PBEsol+D3(BJ) gives Al5As4Sb (space group Imm2, No. 44) a calculated E_gap of 0.84 eV. r2SCAN predicts that Hf2Mg2AsP3 (space group Pm, No. 6) (at 1.5 GPa) has a volume of 18.9 Å³/atom. AM05 predicts that Sc2HfS4 (space group Cmmm) (remark: doubtful: it includes the strain energy of another functional's geometry) has an E_form of -1.81 eV/atom. r2SCAN+SOC predicts that PtPdF6 (space group R-3, No. 148) has a near-Fermi-level density of states (DOS, window half-width ≈ 0.2 eV) of 1.095 states/eV per atom. r2SCAN gives metacinnabar (mercuric sulfide) a volume of 26.1 Å³/atom. When it is measured, the volume is 25.05 Å³/atom (diffraction). PBEsol gives Co2PdSi2 (space group P4/mbm) a C33 of 415.1 GPa, a C44 of 80.88 GPa, an isotropic Poisson ratio (VRH) of 0.317, a longitudinal sound velocity vl (polycrystalline) of 6.646 km/s, a transverse acoustic velocity vT in polycrystalline form of 3.441 km/s and a Debye temperature from elastic constants of 508.6 K. r2SCAN+rVV10 gives ZrSeTe (space group C2/m) (+1.6% uniaxial strain along [100], other dimensions held) a near-Fermi-level density of states (DOS, window half-width ≈ 0.2 eV) of 0.082 states/eV per atom, a ΔE vs. the undeformed cell of 0.780 meV per atom and a σ_uniaxial (tensile > 0) of 0.518 GPa. PBEsol predicts that Ga2AgAsTe2 (space group I-4m2, No. 119) has an E_form of -0.22 eV/atom.